Computed values

When ScZr3MoTc7 in Cm is calculated with r²SCAN with the coupling to phonons, the γ (r2SCAN, with SOC correction if any) is 62.66 mJ/(mol K²).

When LaOSe in P21/c, no. 14 is calculated with DFT-HSE06, the calculated Eg (direct) is 2.09 eV.

When Cs2Ge4O9 in P212121, no. 19 is calculated with r²SCAN0, the calculated Eg (direct) is 6.03 eV, the crystallographic density Dx is 4.68 g/cm^3 and the E_hull (compound itself excluded from the hull) is 24 meV per atom.

We ran DFT-r2SCAN on Cs3AgAl4O8 in Cmcm, no. 63 and found that its calculated VBM–CBM gap is 2.73 eV.

We ran r²SCAN+U on CuPt2RhO6 in C2/m, no. 12 and found that its volume per atom is 14.2 Å3/atom.

When Nb4CP3 in P63/mmc, no. 194 is calculated with DFT-PBEsol, the magnetic moment per atom is 0.00 Bohr magnetons per atom.

We ran DFT-r2SCAN on MgHfNi4 in F-43m, no. 216 and found that its bulk modulus B0 is 172 GPa.

We ran DFT-HSE06 on CaCuPt2O6 in C2/m, no. 12 (remark: without scattering by spins) and found that its lattice thermal conductivity κa at 300 K (Boltzmann transport, HSE06 hybrid functional) is 20.69 W/m-K, its κph,b (300 K, HSE06 BTE) is 21.48 W/m-K, its lattice part of the thermal conductivity parallel to c at 300 K (Boltzmann transport theory, HSE06 hybrid DFT) is 7.42 W/m-K, its average lattice thermal conductivity without isotope scattering at 300 K from the Boltzmann transport equation using HSE06 is 16.04 W/m-K and its highest principal lattice thermal conductivity at 300 K from the Peierls–Boltzmann equation with the HSE06 hybrid functional is 21.48 W/m-K.

We ran DFT-r2SCAN on Nb2CoB2 in P4/mbm, no. 127 and found that its maximum local magnetic moment is 1.70 μ_B, its spontaneous magnetization is 0.42 T, its absolute spin polarisation at the Fermi level is 6 % and its energy advantage of parallel spin alignment over the best alternative arrangement is 18 meV per magnetic atom.

When Cs2RbAg in P21/m, no. 11 is calculated with DFT-r2SCAN, the formation energy is 0.03 eV atom⁻¹.

When V2CH in R-3m, no. 166 is calculated with phonons alone in r²SCAN, at 300 K, the electron λ_mfp (300 K, r2SCAN) is 5.4 nm.

When LiNiRhSb in P4/nmm, no. 129 is calculated with r²SCAN, from the Fermi surface, the direction-averaged plasma frequency is 4.26 eV.

When Zr2N2S in P-3m1 is calculated with DFT-HSE06, the calculated Eg (direct) is 2.59 eV, the calculated Eg^SOC is 1.41 eV, the crystallographic density Dx is 5.59 g/cm^3 and the E_hull (compound itself excluded from the hull) is 13 meV per atom. As measured, Zr2N2S (P63/mmc) has an optical gap of 2.9 eV (film, nanostructure, 99 nm, ellipsometry).

When Ba3Mo4O12 in Im-3m, no. 229 is calculated with r²SCAN+rVV10, the crystallographic density Dx is 6.51 g/cm^3, the E_hull (compound itself excluded from the hull) is 39 meV per atom, the cohesive energy is 6.03 eV atom⁻¹ and the total density of states (TDOS) at EF is 0.14 per eV per atom.

We ran DFT-r2SCAN on WIrB4 in Pmma and found that its calculated VBM–CBM gap is 0.00 eV.

When the (10-11) surface of ZnBeSiO4 in R3 is calculated with DFT-r2SCAN, the E_surf is 1.33 J m-2.

When Y3Au3Sb4 in I-43d, no. 220 is calculated with DFT-r2SCAN, the volume per atom is 24.3 Å3/atom. In experiments on Y3Au3Sb4 (I-43d), the volume is 23.66 Å³/atom (diffraction).

When the (010) surface of Y4GeSi3O14 in Pm is calculated with DFT-r2SCAN, the E_surf is 1.88 J m-2.

When Ta2V3Al in P63/mmc, no. 194 is calculated with DFT-r2SCAN, the phonon-limited resistivity at 300 K along the most conductive direction (r2SCAN) is 103.18 μΩ-cm, the resistivity anisotropy ρ_max/ρ_min (r2SCAN) is 1.22, the Ziman resistivity ρe-ph at T = 77 K (r²SCAN) is 19.18 μΩ-cm, the r2SCAN relative temperature coefficient of the electron-phonon resistivity, d(ln ρ)/dT, at 300 K is 0.361 % per K, the τ_Drude (300 K, r2SCAN) is 3.3 fs and the plasma energy ħω_p (r2SCAN) is 3.55 eV.

We ran DFT-r2SCAN on a (112)-oriented Ba3Au4Ga4 surface in Immm, no. 71 and found that its E_surf is 0.66 J m-2.

We ran DFT-r2SCAN on Cu2O in Fd-3m, no. 227 and found that its calculated VBM–CBM gap is 1.28 eV. Experimentally, Cu2O (cuprite, simple cubic, Pn-3m) has a band gap of 2.12 eV (300 K, time-resolved two-photon photoemission).

We ran DFT-r2SCAN on a (101)-oriented MnRuSn surface in Pnma, no. 62 and found that its electron work function is 4.28 eV.

When CuGaGe2P4 in I-4, no. 82 is calculated with r²SCAN+rVV10, the bulk modulus B0 is 94 GPa.

We ran DFT-HSE06 on CuBSe2 in Pna21, no. 33 and found that its calculated Eg (direct) is 2.93 eV.